Calculated properties

InCuAgNi3 (P3m1) by MACE-MPA-0 (machine-learned potential) (remark: without LO-TO splitting) -> highest optical phonon frequency at Γ 214 cm^-1
zinc-blende AlAs (F-43m), -3% uniaxial strain along [111] by DFT (PBE) (remark: without LO-TO splitting) -> highest optical phonon frequency at Γ 358 cm^-1; vs experiment: unstrained AlAs (zinc blende, F-43m): highest zone-centre phonon = 363 cm⁻¹ (Raman)
In4PAsSb2 (I-4) by PET-OMat-S (machine-learned potential) (remark: without LO-TO splitting) -> highest optical phonon frequency at Γ 282 cm^-1
litharge (PbO) by PBE+D3(BJ) (remark: without LO-TO splitting) -> highest optical phonon frequency at Γ 396 cm^-1
TaZr2HfN4 (P3m1) by PET-OMAD-S (machine-learned potential) (remark: without LO-TO splitting) -> highest optical phonon frequency at Γ 654 cm^-1
ZrSSe, sheet by DFT (PBEsol) (remark: without LO-TO splitting) -> highest optical phonon frequency at Γ 320 cm^-1
NbBiO4 (Cmmm) by PET-OMAD-S (machine-learned potential) (remark: without LO-TO splitting) -> highest optical phonon frequency at Γ 724 cm^-1; vs experiment: NbBiO4 (Pnna): highest zone-centre phonon = 894 cm⁻¹ (powder, Raman scattering at room temperature)
Sn3C2Ge (Imm2) by MACE-MPA-0 (machine-learned potential) (remark: without LO-TO splitting) -> highest optical phonon frequency at Γ 468 cm^-1
In2AsSb (P-4m2), with the lattice vectors of In2PSb by DFT-LDA (remark: without LO-TO splitting) -> highest optical phonon frequency at Γ 226 cm^-1
MgYAuPb (F-43m), -1% biaxial strain in the (001) plane by DFT (PBE) (remark: without LO-TO splitting) -> highest optical phonon frequency at Γ 170 cm^-1
wurtzite BeO (P63mc), +2.4% biaxial strain in the (10-10) plane by revPBE+D3(BJ) (remark: doubtful; without LO-TO splitting) -> highest optical phonon frequency at Γ 1006 cm^-1; vs experiment: unstrained BeO (bromellite, P63mc): highest zone-centre phonon = 1097 cm⁻¹ (Raman)
Al5GaN6 (P31m), +1% equibiaxial strain in (11-20) by DFT (PBE) (remark: without LO-TO splitting) -> highest optical phonon frequency at Γ 697 cm^-1